Task: estimate the r²SCAN result for PrSCl in #129 (shear strain of +2.4% between the [110] and [001] directions).
Answer: max. atomic spin moment ms 1.870 Bohr magnetons and shear stress τ 0.736 GPa

Task: estimate the HSE result for CrO in P42/mmc (-1.6% biaxial strain in the (001) plane).
Answer: max. atomic spin moment ms 3.398 Bohr magnetons

Task: estimate the HSE result for CoSnF6 (cobalt tin fluoride) in #87 (collinear AFM, moments changing sign from one (101) plane to the next).
Answer: max. atomic spin moment ms 2.735 Bohr magnetons

Task: estimate the HSE result for Sr3Fe3Si2NbO14 in #150 (120° spin configuration) (remark: doubtful: differences from other cells or methods may come from unequal k-meshes, smearings or other settings).
Answer: max. atomic spin moment ms 3.832 Bohr magnetons
Measurements on Sr3Fe3Si2NbO14 (P321) find an ordered moment of 3.87 μB (for Fe, 1.8 K, neutron powder diffraction).

Task: estimate the DFT-LDA result for intermetallic ZrCuAl in #74 (remark: doubtful: a missing or small moment may come from starting with too little spin, or none).
Answer: max. atomic spin moment ms 0.000 Bohr magnetons

Task: estimate the MGGAC result for HNiOF in #160 (++−− spin pattern).
Answer: max. atomic spin moment ms 1.738 Bohr magnetons

Task: estimate the r²SCAN result for CoInAlSe4 in I-4.
Answer: max. atomic spin moment ms 2.423 Bohr magnetons

Task: estimate the HLE17 result for OsTlCl6 (osmium thallium chloride) in #166.
Answer: max. atomic spin moment ms 2.010 Bohr magnetons

Task: estimate the HSEsol result for MnSO4 in Cmcm (-3.6% biaxial strain in the (001) plane).
Answer: max. atomic spin moment ms 4.624 Bohr magnetons
Measurements on unstrained MnSO4 (Cmcm) find an ordered moment of 4.8 μB (for Mn, 4.2 K, neutron powder diffraction).

Q: What does GGA-PBEsol give for TiMo3S2Se4Te2 in #156 (remark: doubtful: the smearing may have much effect on the result)?
A: The max. atomic spin moment ms is 0.000 Bohr magnetons.

Task: estimate the r²SCAN result for Sr2MnWO6 (strontium manganese tungsten oxide) in #14 (remark: not the ground state).
Answer: max. atomic spin moment ms 4.308 Bohr magnetons
In experiments on it, the ordered moment is 4.54 μB (for Mn, 2.4 K, neutron powder diffraction).

Task: estimate the BEEF-vdW result for ScMnCl5 (scandium manganese chloride) in #15 (++−− spin pattern).
Answer: max. atomic spin moment ms 4.414 Bohr magnetons and relative total energy (ferromagnetic start = 0) -1.188 meV per Mn atom

Task: estimate the B1WC result for BaCoSe2O8 in R-3 (spins parallel).
Answer: max. atomic spin moment ms 2.683 Bohr magnetons

Task: estimate the vdW-DF2 result for PbNiC2O6 in R-3m (at 5 GPa).
Answer: max. atomic spin moment ms 1.640 Bohr magnetons

Q: What does rVV10+SOC give for V2Pt2Se5Te3 in #156 (keeping the Ta2Pt2Se5Te3 lattice)?
A: The max. atomic spin moment ms is 1.489 Bohr magnetons and the maximum absolute local orbital moment is 0.052 Bohr magnetons.

Task: estimate the r2SCANh result for CsTmS2 (cesium thulium sulfide) in #166 ((0001) biaxial strain, ε∥ = +2%, ε⊥ = 0).
Answer: max. atomic spin moment ms 1.819 Bohr magnetons

Task: estimate the GGA-PBEsol result for AgNiI4 (silver nickel iodide) in #5.
Answer: max. atomic spin moment ms 1.114 Bohr magnetons

Task: estimate the HSE result for NiCr2S4 (nickel chromium sulfide) in #12 (remark: doubtful).
Answer: max. atomic spin moment ms 2.868 Bohr magnetons
Experiment gives it an ordered moment of 1.57 μB (for Cr, 1.8 K, powder neutron diffraction).

Q: What does HLE17 give for ZrVO4 in P2/c (spins ferromagnetic)?
A: The max. atomic spin moment ms is 1.089 Bohr magnetons.

Q: What does r²SCAN give for CoNi5Cu4 in P4/mmm (-0.8% uniaxial strain along [100])?
A: The max. atomic spin moment ms is 1.960 Bohr magnetons.

Task: estimate the sX-LDA result for TlCdCrI6 (thallium cadmium chromium iodide) in #149.
Answer: max. atomic spin moment ms 3.661 Bohr magnetons

Q: What does r²SCAN give for DyCuOSe in #129 (-1.5% biaxial strain parallel to (100))?
A: The max. atomic spin moment ms is 4.805 Bohr magnetons.

Task: estimate the HSE result for V3PO7 in #160 (uud state).
Answer: max. atomic spin moment ms 1.851 Bohr magnetons and total energy difference ΔE relative to the FM-initialised state 11.48 meV per V atom

Task: estimate the HSE12 result for TiHf2VO8 (titanium hafnium vanadium oxide) in #21 ((100) biaxial strain, ε∥ = +2%, ε⊥ = 0).
Answer: max. atomic spin moment ms 0.896 Bohr magnetons